Calculated properties

BaPb2F6 (barium lead fluoride) (Immm), at 10 GPa; PBEsol; static dielectric constant 13
NaRbBi2Te4 (sodium rubidium bismuth telluride) (C2); r2SCAN+D3(BJ)-ATM (remark: doubtful: it includes the strain energy of another functional's geometry); E_f -0.6 eV/atom
Na4Li2PSb (Amm2); HSE12s; V/N 24 Å³/atom
Hf3S4Se2 (P3m1); LDA; electron effective mass m* 0.54 mₑ
SrTiNb2O8 (strontium titanium niobium oxide) (C2/m); LDA (remark: doubtful: it includes the strain energy of another functional's geometry); E_f -3.1 eV/atom
Na4OBrI (I4mm); HISS; calculated minimum vertical band gap 4.245 eV
CdLa2N2 (cadmium lanthanum nitride) (I4/mmm); PBEsol; E_f -1.0 eV/atom
Mg3Zn3Se5Te (P3m1); r2SCAN+rVV10; V/N 25 Å³/atom
ZnSc2SnN4 (zinc scandium tin nitride) (I-4), on the lattice of ZnAl2SnN4; r²SCAN (remark: without LO-TO splitting); top zone-centre optical mode 766 cm-1
In2S3 (indium sulfide) (Cm); HSE06+D3(BJ); calculated Eg 1.8 eV; vs measured: In2S3 (I41/amd): band gap = 1.96 eV
Cs5CuO2Te (P4/mmm), at 0.5 GPa; r²SCAN; V/N 37 Å³/atom
Nb-W-Ta compound NbW5Ta2 (I4/mmm); HSE06; calculated Eg 0.0 eV
ZrSnO4 (zirconium tin oxide) (Cmmm), at 2 GPa; r²SCAN; V/N 12 Å³/atom
CuCN2 (P2_1/c); LDA; calculated Eg 0.0 eV
SrF2 (strontium fluoride) (Pnnm); PBEsol+D3(BJ); V/N 19 Å³/atom; vs measured: SrF2 (Fm-3m): volume = 15.54 Å³/atom (diffraction)
Cd2ZnSeTe2 (I-4m2); HSE06 (remark: without LO-TO splitting); top zone-centre optical mode 186 cm-1
Zn3Cd2In2S8 (zinc cadmium indium sulfide) (F222), -3.6% biaxial strain in the (001) plane; r²SCAN; frequency of the lowest Γ-point optical mode (negative values denote imaginary frequencies) 35.43 cm-1
Ga2SiS (I-42d); PET-OMat-S (machine-learned potential) (remark: without LO-TO splitting); top zone-centre optical mode 399 cm-1
YScCu2O2S2 (P4mm); PBEsol; calculated Eg 1.5 eV
PbSnO3 (R-3), on the lattice of CdSnO3; HSEsol+SOC; calculated minimum vertical band gap 3.336 eV; vs measured: unstrained PbSnO3 (Fd-3m): band gap = 2.8 eV (powder, UV-vis diffuse reflectance)
Mn4Fe2GeSi (P-4m2); PBEsol (remark: doubtful); net spin moment 0.5 Bohr magnetons per atom
YSc2In2N5 (yttrium scandium indium nitride) (Imm2); r²SCAN; calculated minimum vertical band gap 1.702 eV
Sn4Se3Te (Cmmm); PBEsol; V/N 27 Å³/atom
K3LuBr6 (potassium lutetium bromide) (C2/m); r2SCAN+D3(BJ)-ATM; mean clamped-ion dielectric constant 2.671; mean long-wavelength refractive index 1.634
Ca-La-Ag compound CaLaAg2 (Fm-3m); mBEEF; E_f -0.4 eV/atom
Sc2Ni2Si (Immm); MS1; V/N 15 Å³/atom
NbRuSi (niobium ruthenium silicide) (P-6m2), +2% biaxial strain in the (10-10) plane; r2SCAN+rVV10; density of states within about 0.2 eV of the Fermi energy 0.523 states/eV per atom; avg. Fermi velocity vF 5.342 10⁵ m/s; energy difference ΔE with respect to the unstrained lattice 13.76 meV/atom; average in-plane stress (tensile positive) 7.157 GPa
AlGaTa2O8 (aluminum gallium tantalum oxide) (Cm); PET-MAD-S 1.6 (machine-learned potential); K0 192 GPa
MoPt2Se4Te2 (C2/m); r2SCAN+rVV10; density of states within about 0.2 eV of the Fermi energy 0.275 states/eV per atom; spin polarization near the Fermi level 38.67 %; G_VRH 20.23 GPa; VRH Young's modulus 52.98 GPa; largest on-site spin moment 2.017 Bohr magnetons; polycrystalline Poisson's ratio ν (Hill average) 0.309
Ba-Li-Cu compound BaLiCu2 (R3m); SOGGA; resistivity–mean free path product in the basal plane 14.74 10⁻¹⁶ Ω m²; out-of-plane (c-axis) ρλ product 26.86 10⁻¹⁶ Ω m²
Li6AsP (P-6m2); r²SCAN; E_f -0.8 eV/atom
BiCuO2 (bismuth copper oxide) (P6_3/mmc); PBEsol; G_VRH 18.56 GPa; VRH Young's modulus 52.64 GPa; elastic stiffness c11 135.2 GPa; elastic stiffness c12 71.11 GPa; elastic stiffness c13 97.05 GPa